DFT results

When L12 La3In (Pm-3m, #221) is calculated with r²SCAN+rVV10, the volume per atom is 32.0 Å3/atom. As measured, it has a volume of 32.88 Å³/atom (diffraction). When Zr8Ge7RuO32 (C2) is calculated with r2SCAN, the volume per atom is 10.6 Å3/atom. We ran r2SCAN on HgCdOSe (Pca21) and found that its volume per atom is 21.5 Å3/atom. We ran PBEsol on Ni2BiTe (P-6m2) and found that its volume per atom is 18.2 Å3/atom.